Computed values

Calculations on Hg3SSeTe in P3m1 (on the lattice of Cd3SSeTe) with B1WC yield a calculated energy gap of 0.00 eV. With DFT (PBEsol), we obtain for MgO (magnesium monoxide) in R3m, No. 160 a volume per atom of 11.9 Å³/atom. In the lab, MgO (Fm-3m) shows a volume of 9.44 Å³/atom (diffraction). With DFT (r2SCAN), we obtain for ZrTa2Hf3 in P4/mmm a ΔHf of 0.19 eV per atom. Calculations on Al2 Cs2 S1 Se3 in Pm, No. 6 with DFT (r2SCAN) (remark: doubtful) yield a hole effective mass (harmonic mean over directions) of 3.036 m_e. With r2SCAN0, we obtain for Ga2 S1 Se1 Te2 Zn1 in P1, No. 1 ((100) in-plane biaxial strain of -1.6%) a calculated energy gap of 2.64 eV. Calculations on Pb3 Pt2 Se2 Te3 in R3m, No. 160 with SG4 yield a ΔHf of -0.27 eV per atom. With DFT (PBEsol), we obtain for Cu4 In1 Lu1 in F-43m, No. 216 (remark: without LO-TO splitting) a maximum zone-center phonon frequency (no LO-TO splitting) of 290 1/cm. With DFT (PBEsol), we obtain for Pt1 Sr2 Zn1 in R3m, No. 160 a bulk elastic modulus of 27 GPa. Calculations on Ag2 Hf1 Pt1 in I4/mmm, No. 139 with DFT (r2SCAN) yield a resistivity–mean free path product in the basal plane of 13.69 10⁻¹⁶ Ω m² and a c-axis resistivity–mean free path product of 64.69 10⁻¹⁶ Ω m². With DFT (PBEsol), we obtain for Ca4 O3 in P-43m, No. 215 (remark: without LO-TO splitting) a maximum zone-center phonon frequency (no LO-TO splitting) of 395 1/cm. Calculations on cubic dimagnesium silicide ((111) in-plane biaxial strain of -1%) with SevenNet-0+D3(BJ) (machine-learned potential) yield a volume per atom of 20.4 Å³/atom. Measurements on unstrained Mg2Si (Fm-3m) find a volume of 21.22 Å³/atom (diffraction). With SevenNet-0 (machine-learned potential), we obtain for Al1 C1 Nb2 in R3m, No. 160 a volume per atom of 14.8 Å³/atom. Calculations on C5 Si3 Ti1 W1 in P3m1, No. 156 with HISS (remark: doubtful: the cell's symmetry or starting geometry may have kept it from a lower structure) yield a DOS near EF (about ±0.2 eV) of 0.239 states/eV per atom. Calculations on Ag1 Ca1 Cu1 Si2 in I-4m2, No. 119 (pressure: 6 GPa) with DFT-LDA yield a volume per atom of 15.9 Å³/atom. Calculations on Ca1 Cu2 S4 Si1 in I-42m, No. 121 with hybrid DFT (HSE06) (remark: without LO-TO splitting) yield a maximum zone-center phonon frequency (no LO-TO splitting) of 523 1/cm. With DFT (r2SCAN), we obtain for Hg1 S1 Se1 Zn1 in P3m1, No. 156 ((0001) in-plane biaxial strain of +1%) an E(ε) − E(0) of 1.415 meV atom⁻¹ and an avg. in-plane stress (+ = tension) of 0.924 GPa. Calculations on AlB2-type yttrium diboride in P6/mmm, No. 191 with DFT (r2SCAN) yield a volume per atom of 12.1 Å³/atom. As measured, YB2 (P6/mmm) has a volume of 11.98 Å³/atom (diffraction). Calculations on Se2 Sn1 Zn1 in P63mc, No. 186 with SCAN+rVV10 yield a volume per atom of 26.2 Å³/atom. Calculations on In1 O1 Sr3 in Pm-3m, No. 221 ((001) in-plane biaxial strain of +1%) with AM05 yield a volume per atom of 27.9 Å³/atom. With DFT (PBEsol), we obtain for Ag1 Cu1 In2 Te4 in I-42m, No. 121 a Voigt–Reuss–Hill shear modulus of 17.06 GPa, a Young's modulus E in the Hill approximation of 45.74 GPa, a stiffness matrix element C11 of 62.04 GPa, a stiffness matrix element C12 of 40.97 GPa, a stiffness matrix element C13 of 40.84 GPa and a stiffness matrix element C33 of 61.38 GPa. With HISS+SOC, we obtain for Al2 Hf2 Ni3 Zn1 in P-4m2, No. 115 a calculated energy gap of 0.00 eV. With hybrid DFT (HSE06), we obtain for Pt1 Si1 Zr1 in Pnma, No. 62 a calculated energy gap of 0.00 eV. With rVV10, we obtain for TaTiSi2C4 in P3m1 (remark: doubtful: it includes the strain energy of another functional's geometry) a ΔHf of -0.09 eV per atom. Calculations on Mg5 Se8 Sn3 in R-3m, No. 166 with DFT (r2SCAN) yield a ΔHf of -1.00 eV per atom.